According to SevenNet-0 (machine-learned potential), a Ta-on-Nb substitution (Ta_{Nb}) in NbReS4 (P-1) (site fraction 1/6) (remark: doubtful: it includes the strain energy of another functional's geometry) has a substitution energy of -0.3 eV.
According to HSE06, a neutral Sr vacancy defect (v_{Sr}) in Sr2MnFeO6 (P4/mmm) (40-atom simulation cell) has a density of states within about 0.4 eV of the Fermi level of 0.103 states/eV per atom, a spin polarisation near the Fermi level of 11.45 %, a net spin moment of the cell of 26.14 μB and a largest spin moment on one atom of 3.314 μB.
According to PBEsol+DMFT, half-Heusler TaCoSn (F-43m) has a largest lasting moment of a d shell in the paramagnet of 0.000 μB and a largest instantaneous moment of a d shell of 1.379 μB.
According to PBEsol, a neutral Co vacancy defect (v_{Co}) in CoNi3Al2 (P4mm) (24-atom simulation cell) (remark: doubtful) has a net spin moment of the cell of 2.663 μB.
According to HSE06, Cu4SnSiTe6 (Cm) has a density of states within about 0.4 eV of the Fermi level of 0.067 states/eV per atom.
At the LDA level, a neutral In vacancy (site 1 of 5) in In5N2As2Sb (Cm) (30-atom cell) shows a density of states within about 0.4 eV of the Fermi level of 0.284 states/eV per atom.
According to HSE06, the (11-20) surface of PdNi5 (P-3m1) (7.6 Å film) has a computed band gap of 0.0 eV.
According to r2SCAN, a neutral interstitial H atom (H_{i}) in Al3PAs2 (I-4m2) (30-atom simulation cell) has a net spin moment of the cell of 1.002 μB, a largest spin moment on one atom of 0.112 μB and a median energy of the optical transitions of 4.802 eV.
At the OFR2 level, a neutral Mg-on-Rh antisite (Mg_{Rh}) (8-fold site) in Mg5Rh6Bi (C2/m) (36-atom simulation cell) shows a density of states within about 0.4 eV of the Fermi level of 0.298 states/eV per atom.
At the HSE06 level, Cr substituting for Mn in Ag4Mn3Te8 (R-3m) (1 in 6) shows a net spin moment of the cell of 21.42 μB and a largest spin moment on one atom of 4.364 μB.
At the r2SCAN level, CoPt2Cu (R-3m) shows a volume of 14 Å³ per atom.
At the HSE06 level, a Rh2Pd7(10-10) slab (P-31m) (4.1 Å thick film) shows a density of states within about 0.2 eV of the Fermi level of 0.919 states/eV per atom.
According to rVV10, a Be-on-Sb substitution (Be_{Sb}) in tetradymite-type Sb2SeTe2 (R-3m) (site fraction 1/14) has a computed widest gap near the Fermi level of 0.348 eV and a computed gap between filled and empty levels of 0.000 eV. Measurements on undoped Sb2SeTe2 (R-3m) find a band gap of 0.34 eV (296 K, optical transmission).
At the r2SCAN level, MgHgZn2SeS3 (Cm) shows a formation energy of -0.9 eV per atom.
At the TM level, a Ge-on-Ga substitution (Ge_{Ga}) (5-fold site) in LaZnGa3 (I4mm) (site fraction 1/15) shows a density of states within about 0.4 eV of the Fermi level of 0.294 states/eV per atom.
At the r2SCAN+rVV10 level, the neutral O self-interstitial (O_{i}) in NbWIrO9 (P3) (supercell size: 36 atoms, reference: pure elements) (remark: doubtful: it includes the strain energy of another functional's geometry) shows a formation energy of 1.0 eV.
According to r2SCAN, a Zn-on-Al substitution (Zn_{Al}) (site 2 of 3) in Ga2Al3AsSb4 (P1) (site fraction 1/12) has a lattice constant a of 4.271 Å, a lattice constant b of 6.061 Å, a lattice constant c of 11.35 Å, a mean distance from the doped site to its 4 nearest neighbours of 2.581 Å and a change in volume per atom of -0.368 %.
At the r2SCAN+rVV10 level, SnFBr (P21/m) shows a computed smallest direct gap of 3.083 eV.
At the PBEsol+U level, a Co-on-Mg substitution (Co_{Mg}) in akimotoite (magnesium metasilicate) (R-3) (site fraction 1/8) shows a net spin moment of the cell of 3 μB and a largest spin moment on one atom of 2.503 μB.
According to MACE-MPA-0 (machine-learned potential), Ti2NbVPt12 (I4/mmm) has a formation energy of -0.7 eV per atom.
According to PET-OMat-S (machine-learned potential), Mo8Cr (I4/mmm) has a bulk modulus of 243 GPa.
At the HSE06 level, a Zn-on-Al substitution (Zn_{Al}) (site 3 of 3) in SrAl12 (C2/m) (site fraction 1/24) shows a density of states within about 0.4 eV of the Fermi level of 0.361 states/eV per atom.
According to vdW-DF-cx, VSnS4 (P21/c) (remark: doubtful: it includes the strain energy of another functional's geometry) has a formation energy of -0.6 eV per atom.
According to HSE06, a TiIrCoSi(110) slab (F-43m) (10.4 Å thick film) (remark: not the ground state) has a largest spin moment on one atom of 1.768 μB.
According to vdW-DF-cx, a BaMgY2O5(100) slab (Immm) (7.5 Å thick film) (remark: doubtful: it includes the strain energy of another functional's geometry) has a surface energy of 1.4 J/m².
At the mBEEF level, a Mg3Zr4(0001) slab (P63/m) (5.0 Å thick film) shows a density of states within about 0.2 eV of the Fermi level of 1.152 states/eV per atom.
According to r2SCAN, the (010) surface of Sc3BiS6 (P21/m) (7.5 Å film) has an ionization energy of 6.0 eV.
According to vdW-DF-C09, a Sr-on-Ba substitution (Sr_{Ba}) in Ba3Mg4Zn4 (I-42m) (site fraction 1/9) has a density of states within about 0.4 eV of the Fermi level of 0.780 states/eV per atom.
At the r2SCAN level, Ga5Al3As2Sb6 (Pm) shows a lattice constant a of 7.353 Å, a lattice constant b of 4.261 Å and a lattice constant c of 14.02 Å.
At the SOGGA level, an Au2ZnAl2(010) slab (Pmmn) (4.3 Å thick film) shows a density of states within about 0.2 eV of the Fermi level of 0.399 states/eV per atom.
According to PBEsol, ScBi2AlO6 (P21/c) has an electron effective mass of 0.57 electron masses.
According to PBEsol, a Sc-on-Y substitution (Sc_{Y}) in YIrZn (P31m) (site fraction 1/9) has a lattice constant a of 7.004 Å, a lattice constant c of 3.867 Å, a mean distance from the doped site to its 11 nearest neighbours of 2.966 Å and a change in volume per atom of -1.204 %.